{"formula": "Cu4CdZnSi2S8", "sg": "P-42m", "xc": "derived from a search for surface states (r2SCAN)", "semilocal E_g(surface)/E_g(bulk) [%]": 100}
{"formula": "hexagonal magnesium boron nitride", "case": "Cu_i", "xc": "the study of a defect (r2SCAN, against HSE06's band edges)", "E_f(defect) at E_F = (E_V + E_C)/2 for the most favorable chemical potentials [eV]": 1.44, "ΔE_f of the interstitial (E_F at mid-gap, μ of the pure element) [eV]": 1.44}
{"formula": "magnesium nickel oxide (Mg6NiO8)", "sg": "Fm-3m", "case": "In_Ni", "xc": "the study of a defect (r2SCAN, along one configuration coordinate)", "full width at half-maximum (FWHM) of the defect-related PL band at 300 K [eV]": 0.47, "Huang-Rhys factor of the defect": 7.3}
{"formula": "Bi16ZnNi7O48", "sg": "C2/m", "xc": "r2SCAN+U", "formation enthalpy [eV per atom]": -1.1}
{"formula": "tetragonal perovskite lead titanate", "case": "neutral V_O, O-rich", "xc": "r2SCAN meta-GGA", "formation energy [eV]": 5.3}
{"formula": "TiNb2N", "sg": "P4/nmm", "case": "(110) surface", "xc": "r2SCAN meta-GGA", "work function Φ [eV]": 4.0}
{"formula": "Y2SiTe", "sg": "R-3m", "xc": "HSE06 hybrid DFT", "mean atomic volume [Å³ per atom]": 27}
{"formula": "praseodymium uranium nitride (Pr3UN4)", "sg": "P2/c", "xc": "r2SCAN+rVV10", "mean atomic volume [Å³ per atom]": 17}
{"formula": "titanium tin oxide (Ti3SnO8)", "sg": "Cmmm", "xc": "r2SCAN meta-GGA", "ρ_calc [g cm⁻³]": 4.99, "signed distance to the hull of all other phases (positive above) [meV per atom]": 35, "cohesion energy [eV per atom]": 6.26}
{"formula": "copper tin arsenide (CuSn2As3)", "sg": "Cc", "case": "(010) facet", "xc": "RPBE", "surface energy per unit area [J/m^2]": 0.4}
{"formula": "double perovskite Ba2MgMoO6", "xc": "HSE06 hybrid DFT", "theoretical VBM–CBM gap [eV]": 3.5, "measured": "band gap = 2.7 eV (powder, diffuse reflectance)"}
{"formula": "copper zinc indium sulfide (CuZn3InS5)", "sg": "P1", "xc": "HSE06 hybrid DFT", "theoretical minimum vertical gap between the valence and conduction bands [eV]": 2.18}